How well do first-principles methods describe α-TiBr3?

Formation energy
- calculated, BEEF-vdW: -1.407 eV/atom
- calculated, DFT-LDA: -1.627 eV/atom
- calculated, rVV10: -1.512 eV/atom
- calculated, r2SCAN+rVV10: -1.437 eV/atom
- calculated, HSE06+D3(BJ): -1.663 eV/atom
- calculated, r2SCAN+D3(BJ): -1.641 eV/atom
- calculated, PBE+D3(BJ): -1.446 eV/atom
- lab: -551.9 kJ/mol, or -1.43 eV/atom (formation enthalpy, trigonal, 298 K)

Lattice constant c
- calculated, PBE+D3(BJ): 18.55 Å
- calculated, r2SCAN+D3(BJ): 18.61 Å
- calculated, rev-vdW-DF2: 18.57 Å
- lab: 18.632 Å (diffraction)
- lab: 18.65 Å (α, 298 K)
- lab: 18.698 Å (BiI3 type)
- lab: 18.64 Å (DO5)

Density
- calculated, r2SCAN+D3(BJ): 4.254 g/cm³
- calculated, r2SCAN+rVV10: 4.26 g/cm³
- calculated, rev-vdW-DF2: 4.453 g/cm³
- calculated, PBE+D3(BJ): 4.504 g/cm³
- lab: 4.24 g/cm³ (rhombohedral, X-ray diffraction)

Lattice constant a
- calculated, PBE+D3(BJ): 6.295 Å
- calculated, r2SCAN+D3(BJ): 6.465 Å
- calculated, rev-vdW-DF2: 6.324 Å
- lab: 6.478 Å (diffraction)
- lab: 6.47 Å (α, 298 K)
- lab: 6.459 Å (BiI3 type)

Volume
- calculated, rev-vdW-DF2: 26.81 Å³/atom
- calculated, r2SCAN+D3(BJ): 28.06 Å³/atom
- calculated, BEEF-vdW: 30.94 Å³/atom
- calculated, HSE06+D3(BJ): 27.21 Å³/atom
- calculated, r2SCAN+rVV10: 28.04 Å³/atom
- calculated, PBE+D3(BJ): 26.51 Å³/atom
- calculated, DFT-LDA: 24.89 Å³/atom
- calculated, rVV10: 27.3 Å³/atom
- lab: 28.21 Å³/atom (diffraction)